First-principles data

## A15 Cr3Rh
PBEsol results
atomic volume: 11.9 A^3/atom

## HfZr3InBi (Amm2, #38)
PBEsol results
atomic volume: 22.2 A^3/atom

## HfTi4MoN6 (C2/m, #12)
PET-OMat-S (machine-learned potential) results
atomic volume: 10.1 A^3/atom

## ZrNbFeCo3 (R3m, #160)
PBEsol results
atomic volume: 12.8 A^3/atom

## Au2AsPO8 (P-4, #81)
r2SCAN results
atomic volume: 13.1 A^3/atom

## SrO3 (Aea2, #41)
r2SCAN results
atomic volume: 14.2 A^3/atom

## PbSn2Te3 (Immm, #71)
PET-MAD-S 1.6 (machine-learned potential) results
atomic volume: 33.5 A^3/atom

## Pt7Pd2 (P-31m)
PBEsol results
atomic volume: 14.9 A^3/atom

## MnAsS4 (C2/m)
rev-vdW-DF2 results
atomic volume: 18.9 A^3/atom

## ScRu4Sn6 (I-42m, #121)
r²SCAN+D3(BJ) results
atomic volume: 20.4 A^3/atom

## Sc6TeS4 (C2/m)
PBEsol results
atomic volume: 19.3 A^3/atom

## rutile WO2 (P42/mnm)
r2SCAN results
atomic volume: 11.0 A^3/atom
expt.: WO2 (P21/c): volume 11.09 Å³/atom (diffraction)

## Ga3AlP2NAs (Pm, #6)
LDA results
atomic volume: 18.1 A^3/atom

## PdPt3Ge2 (Pmc2_1, #26)
SevenNet-0 (machine-learned potential) results
remark: doubtful: it relaxed to a cell whose proportions differ from the given one's by over 8%
atomic volume: 15.9 A^3/atom

## TbIr2B2 (Fddd, #70)
PBEsol results
atomic volume: 14.4 A^3/atom

## Zr6FeSn2 (P-62m, #189)
HSE06 results
atomic volume: 21.3 A^3/atom